WMoN2 (space group Cc), -1% biaxial strain in the (001) plane by SevenNet-0 (machine-learned potential) => energy relative to the unstrained cell 4.481 meV/atom, mean in-plane stress, positive in tension -7.070 GPa
ZrNiK2O4 (space group F-43m) by MACE-MPA-0 (machine-learned potential) => lowest optical phonon at the zone centre (negative if imaginary) -180.5 cm⁻¹
Al2GaN3 (space group Immm), (001) biaxial strain, ε = +2% by SevenNet-l3i5+D3(BJ) (machine-learned potential) => volume 8.9 Å³ per atom
InGaPSb (space group P3m1), +2.4% biaxial strain in the (0001) plane by MACE-MPA-0+D3(BJ) (machine-learned potential) => lowest optical phonon at the zone centre (negative if imaginary) 50.51 cm⁻¹
GaCuS2 (space group P4/mmm) by DFT-r2SCAN => density of states within about 0.2 eV of the Fermi level 0.367 states/eV per atom, mean Fermi velocity 6.888 10⁵ m/s
In7AlN6Sb2 (space group Pm) by PET-OMat-S (machine-learned potential) => shear modulus (Hill average) 24.93 GPa, Young's modulus (Hill average) 62.23 GPa, Poisson's ratio (Hill average) 0.248, longitudinal speed of sound in a polycrystal 3.530 km/s, transverse speed of sound in a polycrystal 2.043 km/s, elastic Debye temperature 248.2 K
LiBSiO4 (space group I-4) by DFT-PBEsol => lowest optical phonon at the zone centre (negative if imaginary) 259.7 cm⁻¹, mean electronic relative permittivity 2.752, long-wavelength refractive index (mean over directions) 1.659, birefringence (extraordinary less ordinary index) 0.012
anatase TiO2 (space group I41/amd), at a pressure of 9 GPa by DFT-PBEsol => volume 10.8 Å³ per atom [experimental value: TiO2 (I41/amd) at ambient pressure: volume = 11.36 Å³/atom (diffraction)]